Ni5Pr in P6/mmm by B3LYP (remark: 4f moments left out) => local spin moment on Ni 0.77 μB
trinickel tetrasulfide in Fd-3m by rVV10 => local spin moment on Ni 0.00 μB
B2Nd3Ni13 in P6/mmm by revPBE (remark: 4f moments left out) => local spin moment on Ni 0.32 μB
inverse spinel nickel ferrite in Imma by HSEsol => local spin moment on Ni 1.65 μB, local spin moment on Fe 3.96 μB; vs experimental value: NiFe2O4 (inverse spinel, Fd-3m): ordered moment 2.22 μB (for Ni, octahedral B site, neutron diffraction), ordered moment 4.73 μB (for Fe, octahedral B site, neutron diffraction)
NiSO4 in Cmcm by DFT-r2SCAN => local spin moment on Ni 1.69 μB; vs experimental value: ordered moment 2.1 μB (orthorhombic, for Ni, 4.2 K)
CdCl2-type nickel iodide by vdW-DF-cx => local spin moment on Ni 1.17 μB; vs experimental value: ordered moment 1.6 μB (for Ni, at 4.2 K)
orthorhombic Ruddlesden–Popper La4310 in Cmce by revPBE => local spin moment on Ni 1.02 μB
Mo3Ni2O8 in P6_3mc by optB88-vdW => local spin moment on Ni 1.51 μB; vs experimental value: ordered moment 1.47 μB (hexagonal, polar honeycomb M2Mo3O8 type, single crystal, for Ni, 2 K, single-crystal neutron diffraction)
γ-Ni31Si12 by DFT-r2SCAN => local spin moment on Ni 0.00 μB
Ni2P in P-62m by AM05 => local spin moment on Ni 0.00 μB
C16 NiZr2 in I4/mcm by HSEsol => local spin moment on Ni 0.00 μB
double perovskite barium nickel tungstate by RPBE => local spin moment on Ni 1.58 μB; vs experimental value: ordered moment 2.3 μB (perovskite, for Ni, neutron diffraction)
rock-salt nickel oxide by vdW-DF3-opt2 => local spin moment on Ni 1.31 μB; vs experimental value: ordered moment 1.8 μB (for Ni, antiferromagnetic)
CdCl2-type nickel chloride by MS2 => local spin moment on Ni 1.61 μB; vs experimental value: ordered moment 2.11 μB (CdCl2 type, for Ni)
pyrite-type NiSe2 in Pa-3 by LAK => local spin moment on Ni 1.43 μB
beta-nickel(II) sulfide by HSEsol => local spin moment on Ni 1.11 μB; vs experimental value: NiS (phase not stated): ordered moment 1.7 μB (for Ni, antiferromagnetic phase, absolute moment)
trirutile-type nickel tantalate by PBE+D3 => local spin moment on Ni 1.54 μB; vs experimental value: ordered moment 1.6 μB (for Ni, 1.5 K, neutron powder diffraction)
monoclinic Ni3Ta by AM05 => local spin moment on Ni 0.00 μB
ilmenite nickel titanate by revTPSS => local spin moment on Ni 1.54 μB; vs experimental value: ordered moment 2.25 μB (powder, for Ni, neutron diffraction)
nickel orthoborate in Pnnm by B3LYP => local spin moment on Ni 1.70 μB
B6LaNi12 in Cmc2_1 by r2SCANh => local spin moment on Ni 0.09 μB
L21 AlNi2Zr by r2SCAN0 => local spin moment on Ni 0.64 μB
columbite-type nickel niobate by HSEsol => local spin moment on Ni 1.70 μB
Heusler GaNi2Ti in Fm-3m by HSEsol => local spin moment on Ni 0.22 μB, local spin moment on Ti 0.17 μB
L21 MnNi2Sn by r2SCAN+D3 => local spin moment on Ni 0.29 μB, local spin moment on Mn 3.81 μB
nickel chromite in Fd-3m by r2SCANh => local spin moment on Ni 1.66 μB, local spin moment on Cr 2.42 μB; vs experimental value: NiCr2O4 (Fddd): ordered moment 1.83 μB (for Ni, 2 K, neutron powder diffraction), ordered moment 1.49 μB (for Cr, 2 K, neutron powder diffraction)
nickel phosphorus trisulfide in C2/m by vdW-DF-cx => local spin moment on Ni 1.05 μB; vs experimental value: ordered moment 1.05 μB (monoclinic layered honeycomb, for Ni, quoted from earlier experiment)
GaMnNi2 in Fm-3m by DFT-PBE => local spin moment on Ni 0.38 μB, local spin moment on Mn 3.32 μB; vs experimental value: ordered moment 0.24 μB (L2_1, for Ni, extrapolated to 0 K, polarised neutron scattering), ordered moment 2.27 μB (for Mn, 230 K, Mn on Mn site)
rutile-type nickel fluoride by r2SCANh => local spin moment on Ni 1.74 μB; vs experimental value: ordered moment 1.99 μB (rutile, powder, for Ni, neutron diffraction)
Ni in Fm-3m by BLYP => local spin moment on Ni 0.67 μB; vs experimental value: ordered moment 0.62 μB (for Ni, neutron scattering)
InNi2Ti in Fm-3m by B3LYP => local spin moment on Ni 0.14 μB, local spin moment on Ti 0.31 μB
barium nickel fluoride in Cmc2_1 by DFT-HSE06 => local spin moment on Ni 1.74 μB; vs experimental value: ordered moment 1.96 μB (for Ni, 4.2 K, powder neutron diffraction)